Computed values

Formula	Symmetry	System	experimental value	Functional	Remark	Result
BaFe12O19	P6_3/mmc	-	-	r2SCAN+D4	-	enthalpy of formation -1.83 eV per atom
cubic Cs2AgBiBr6	-	-	-	r2SCAN+D4	the highest polar mode's	long-wavelength transverse optical (TO) phonon frequency 143 1/cm
SrGeO3	Pm-3m	-	bulk modulus = 203 GPa (powder, synchrotron X-ray diffraction at 22-55 GPa)	PET-MAD, Reuss's bound at 300 K, on a structure that the potential relaxed and DFT didn't	-	bulk elastic modulus 176 GPa
orthorhombic BeSiN2	Pna21	-	a = 4.977, b = 5.747, c = 4.674 Å (diffraction, on the paper's own axes)	r2SCANh	-	unit cell dimension a 4.962 Å; b lattice parameter 5.729 Å; c-axis length 4.662 Å
CuHg(SeO3)2	P2_1/c	-	-	PBE0	-	calculated band gap 4.62 eV
Sr2YbNbO6	P21/c	-	a = 5.79, b = 5.817 Å (295 K, neutron powder diffraction, on the paper's own axes)	r2SCAN+rVV10	-	unit cell dimension a 5.772 Å; b lattice parameter 5.814 Å; c-axis length 9.983 Å; lattice parameter β 125.11 deg
D-type Er2S3	-	-	band gap = 2.58 eV (monoclinic, single crystal)	B3LYP	4f levels left out	calculated minimum direct band gap 2.89 eV
perovskite LaRhO3	-	-	band gap = 1.35 eV	B3LYP	-	calculated minimum direct band gap 2.42 eV
C14 YOs2	-	-	-	revPBE+D3	-	magnetic moment 0.00 μB per atom
gamma-Ni31Si12	-	-	formation enthalpy = -1850 kJ/mol	OFR2	-	enthalpy of formation -0.47 eV per atom
Ba6BiB3S12	P2_1/c	lattice parameters and atomic positions from r2SCAN+rVV10	-	HSE06 hybrid DFT	-	calculated band gap 3.47 eV
Ti2AlN	P6_3/mmc	-	shear modulus = 124 GPa (MAX phase, hexagonal), Young's modulus = 285 GPa (polycrystal, resonant ultrasound spectroscopy), Poisson's ratio = 0.238 (ultrasonic pulse echo)	DFT (PBE)	-	orientation-averaged shear modulus G 118 GPa; isotropic Young's modulus 283 GPa; isotropic Poisson's ratio 0.197; elastic stiffness coefficient c11 310 GPa; elastic stiffness coefficient c12 67.9 GPa; elastic stiffness coefficient c13 89.9 GPa